Calculations on 2H-silicon carbide in P6_3mc, No. 186 (initialized in the wurtzite phase) with r2SCAN yield a ΔEf of -0.35 eV atom⁻¹. Experimentally, SiC (phase not stated) has a formation enthalpy of -15 kcal/mol (298 K). With r2SCAN, we obtain for InCa2 in Pnma, No. 62 (+1% biaxial strain parallel to (001)) a V/N of 32.7 Å^3/atom. In experiments on unstrained InCa2 (Pnma), the volume is 32.53 Å³/atom (diffraction). Calculations on Ti3GeO in Pm-3m, No. 221 with r2SCAN (remark: doubtful) yield a ΔEf of -1.33 eV atom⁻¹. With SCAN, we obtain for HfSiC2 in P6_3mc, No. 186 an effective mass of electrons of 0.35 m_e. Calculations on NiMnCo2Fe6 in P4mm, No. 99 (ordering with P4mm symmetry, 14% of pairs unlike) with PBEsol yield an average DOS within approximately ±0.4 eV of the Fermi level of 1.085 states/eV per atom, an electron spin polarization in an energy window around EF of -19.15 %, a maximum atom-resolved spin moment of 2.735 μ_B and an energy relative to the P4mm ordering with 0% unlike pairs of 2.721 meV/atom. With rVV10, we obtain for CeHI2 in R3m a volumetric mass density of 5.598 g cm⁻³, an average distance from each atom to its closest neighbor of 2.838 Å, an a of 4.176 Å and a ⟨d⟩ from the Ce site to its 3 NNs of 2.411 Å. Calculations on NiPrO2 in P4/mmm, No. 123 with HSEsol yield a magnetization M of 0.74 μ_B/atom. With PBEsol, we obtain for Ti2W2CoPt3Si8 in C2/m (at 16 GPa) an average DOS within approximately ±0.4 eV of the Fermi level of 0.461 states/eV per atom. Calculations on Ni2Mn3Cr in Amm2, No. 38 with LDA yield an average DOS within approximately ±0.2 eV of the Fermi level of 1.300 states/eV per atom. With PBEsol, we obtain for lead titanate in R3c, No. 161 a volumetric mass density of 8.155 g cm⁻³, an average distance from each atom to its closest neighbor of 1.993 Å, an a of 5.564 Å, a c of 13.81 Å and a ⟨d⟩ from the Ti site to its 6 NNs of 1.987 Å. Measurements on PbTiO3 (P4mm) find a density of 7.78 g/cm³ (ceramic). Calculations on TiBaP2 in R-3m, No. 166 with rev-vdW-DF2 (remark: doubtful: it includes the strain energy of another functional's geometry) yield a ΔEf of -0.99 eV atom⁻¹. Calculations on Zn3LiKO4 in Cm, No. 8 with r2SCAN+rVV10 yield a calculated band gap of 2.08 eV.